compound & space group & system & functional & remark & V/N [Å^3/atom] & lab value \\
\hline
antifluorite Na2S & Fm-3m & +1% biaxial strain in the (001) plane & r²SCAN+D4 & - & 22.9 & unstrained Na2S (Fm-3m): volume = 23.39 Å³/atom (diffraction) \\
Ge & - & (001)-plane biaxial strain: -1.5% & LAK & - & 23.8 & unstrained Ge (Fd-3m): volume = 22.64 Å³/atom (298 K, diffraction) \\
Al2NP & P3m1, No. 156 & - & PET-OMAD-S (machine-learned potential) & - & 15.0 & - \\
matlockite-type BaFCl & P4/nmm & at 1.5 GPa & DFT (LDA) & - & 21.2 & BaFCl (P4/nmm) at ambient pressure: volume = 23.56 Å³/atom (diffraction) \\
Li4Mg3ZnAs4 & P-43m & - & DFT-PBEsol & - & 18.8 & - \\
rock salt SrS & - & +3.6% [111] uniaxial strain & DFT-PBEsol & - & 27.1 & unstrained SrS (Fm-3m): volume = 27.26 Å³/atom (diffraction) \\
half-Heusler NiTiGe & - & - & DFT-PBEsol & - & 14.6 & - \\
LaAg & Pm-3m & - & DFT-PBE & - & 28.1 & volume = 26.58 Å³/atom (diffraction) \\
α-AlH3 & - & - & DFT-PBEsol & - & 7.9 & AlH3 (Pnnm): volume = 9.52 Å³/atom (293 K, diffraction) \\
Au & - & (110)-plane biaxial strain: -1.5% & DFT-r2SCAN & - & 17.5 & unstrained Au (Fm-3m): volume = 16.96 Å³/atom (diffraction) \\
PdSiGe & I-4m2, No. 119 & - & PET-OMat-S (machine-learned potential) & - & 17.7 & - \\
wurtzite MgTe & - & - & DFT-PBEsol & doubtful & 33.3 & volume = 32.42 Å³/atom (diffraction) \\